Task: estimate the DFT (r2SCAN) result for orthorhombic AgAs2Tb [Pnma, #62].
Answer: states at the Fermi level 0.12 per eV per atom

Q: What does DFT (r2SCAN) give for orthorhombic Ac4AuLiO8 [Cmmm, #65]?
A: The mean Bader charge (Li) is 0.91 e, the mean Bader charge (Au) is 0.95 e, the mean Bader charge (Ac) is 2.24 e and the mean Bader charge (O) is -1.35 e.

Q: What does hybrid DFT (HSE06) give for trigonal magnesium nitrate (Mg(NO3)2) [P-3m1, #164]?
A: The computed band gap is 3.9 eV.

Q: What does DFT (r2SCAN) give for rhombohedral CN4Ti5 [R-3m, #166]?
A: The bulk modulus is 290 GPa.

Q: What does DFT (r2SCAN) give for monoclinic Ag3RbS2 [C2/m, #12]?
A: The electron density of states mass is 0.25 m_e, the effective density of conduction states at 300 K is 3.1e+18 per cm³, the distance to the next conduction band is 1.25 eV, the hole mass is 0.86 m_e, the hole density of states mass is 1.8 m_e and the effective density of valence states at 300 K is 5.9e+19 per cm³.

Task: estimate the DFT (r2SCAN) result for tetragonal BaPd2SbSn [P4/nmm, #129].
Answer: width of hyperbolic range 0.00 eV and mean interband ε2 from 800 to 2500 nm 29

Task: estimate the DFT (r2SCAN) result for tetragonal CuNb5Rh4 [P4/mmm, #123].
Answer: interband ε2 (0.5 eV) 109, interband ε2 (0.75 eV) 54, interband ε2 (1 eV) 30, interband ε2 (1.25 eV) 24, interband ε2 (1.5 eV) 24 and interband ε2 (2 eV) 31

Q: What does DFT (r2SCAN) give for rhombohedral B4BiO12Sc3 [R32, #155]?
A: The elastic constant (C11) is 306 GPa, the elastic constant (C12) is 153 GPa, the elastic constant (C13) is 106 GPa, the elastic constant (C33) is 185 GPa, the elastic constant (C44) is 48.2 GPa and the elastic constant (C14) is 27.9 GPa.

Q: What does hybrid DFT (HSE06) give for Cs2YbMgAs2 [P-4m2]?
A: The computed least direct gap is 1.32 eV, the computed band gap with spin-orbit coupling is 0.78 eV and the computed least direct gap with spin-orbit coupling is 0.80 eV.

Q: What does hybrid DFT (HSE06) give for monoclinic K2MgS4U [P2/m, #10]?
A: The computed band gap is 2.4 eV.

Q: What does DFT (r2SCAN) give for PbSn(PO4)2 [P21/c]?
A: The distance to the next valence band is 0.00 eV.

Q: What does DFT (r2SCAN) give for orthorhombic ordered Ba0.2Sr0.1Ca0.7 [Cmmm, #65]?
A: The plasma frequency is 1.37 eV, the rms Fermi velocity is 2.24 ×10⁵ m/s, the resistivity times mean free path is 69.1 ×10⁻¹⁶ Ω m², the lowest plasma frequency is 0.55 eV, the highest plasma frequency is 1.99 eV and the resistivity times mean free path along best axis is 34.9 ×10⁻¹⁶ Ω m².

Q: What does DFT (r2SCAN) give for tetragonal CuMg30O32Y [P4/mmm, #123]?
A: The energy above hull is 50 meV/atom, the cohesive energy is 5.25 eV/atom and the density is 3.79 g/cm³.

Q: What does hybrid DFT (HSE06) give for SmOCl [P4/nmm] (remark: 4f levels left out)?
A: The computed band gap is 6.2 eV.
Experiment gives it an optical gap of 4.74 eV (tetragonal layered, DyOCl-type, powder, diffuse reflectance spectroscopy).

Q: What does DFT (r2SCAN) give for Zr2MnPt3Si4 [P-4m2]?
A: The sizes of spin moments (with spin-orbit coupling, Mn) is 3.01 μB.

Task: estimate the hybrid DFT (HSE06) result for monoclinic Ag2AlF8Na [C2/m, #12].
Answer: computed least direct gap 2.97 eV

Q: What does DFT (r2SCAN) give for hexagonal O9RaSi4 [P-6c2, #188]?
A: The electron mass (in the ab plane) is 0.59 m_e and the electron mass (along c) is 0.38 m_e.

Task: estimate the DFT (r2SCAN) result for YMg2Pt [Cmcm].
Answer: interband ε2 (3 eV) 7.4 and interband ε2 (5 eV) 4.7

Task: estimate the DFT (r2SCAN) result for tetragonal B2Fe5MnTa2 [P4/mbm, #127].
Answer: volume 11 Å³/atom

Task: estimate the r2SCAN+SOC result for tetragonal CH14CoN11O7 [I4_1md, #109].
Answer: valence spin splitting 3 meV and conduction spin splitting 0.00 meV

Q: What does DFT (r2SCAN) give for Mg3CuGa3 [C2/m]?
A: The shear modulus is 28.5 GPa, the Young's modulus is 74.5 GPa, the Poisson ratio is 0.31, the density is 4.50 g/cm³, the hydrostatic bulk modulus is 63.4 GPa and the universal anisotropy index is 0.30.

Q: What does r2SCAN+U give for rhombohedral BaF6Mn [R-3, #148]?
A: The nearest neighbours (Mn–F) is 1.81 Å and the nearest neighbours (Ba–F) is 2.70 Å.

Q: What does r2SCAN+rVV10 give for KC2O4N5·2H2O [P1]?
A: The bulk modulus is 19 GPa.

Task: estimate the DFT (r2SCAN) result for orthorhombic AuCu5Pt6 [Immm, #71].
Answer: computed band gap with spin-orbit coupling 0.00 eV

Task: estimate the DFT (r2SCAN) result for tetragonal MgRh3Sr2Zn4 [P-4m2, #115].
Answer: plasma frequency 3.19 eV, rms Fermi velocity 4.25 ×10⁵ m/s, resistivity times mean free path 23.0 ×10⁻¹⁶ Ω m², lowest plasma frequency 2.87 eV, highest plasma frequency 3.34 eV and resistivity times mean free path along best axis 21.1 ×10⁻¹⁶ Ω m²

Q: What does r2SCAN+rVV10 give for monoclinic Ba2GeS4 [P2_1/m, #11]?
A: The elastic constant (C44) is 21.2 GPa, the elastic constant (C55) is 24.6 GPa, the elastic constant (C66) is 13.4 GPa, the elastic constant (C15) is -17.7 GPa, the elastic constant (C25) is 0.6 GPa and the elastic constant (C35) is 1.4 GPa.

Q: What does hybrid DFT (HSE06) give for Rb3Np2VS6 [C2/m]?
A: The computed least direct gap is 1.22 eV.

Q: What does r2SCAN+U+rVV10 give for TlAgFe2Br8 [C2/m]?
A: The net moment is 0.0 μB/atom.

Q: What does DFT (r2SCAN) give for recoil-free γ-ray resonance absorption by tin-119 in tetragonal AuNiSn2Sr [P4/nmm, #129]?
A: The mean isomer shift against CaSnO3 or SnO2 is 1.87 mm/s.

Q: What does hybrid DFT (HSE06) give for monoclinic BaCrCuF7 [Cc, #9]?
A: The sizes of the largest moments within atomic spheres (Cr) is 2.39 μB and the sizes of the largest moments within atomic spheres (Cu) is 0.81 μB.

Task: estimate the hybrid DFT (HSE06) result for Sr2BiVO6 [Cmc21].
Answer: computed band gap 4.2 eV

Task: estimate the hybrid DFT (HSE06) result for tetragonal Ba2CoKO4 [I4/mmm, #139].
Answer: computed least direct gap 3.57 eV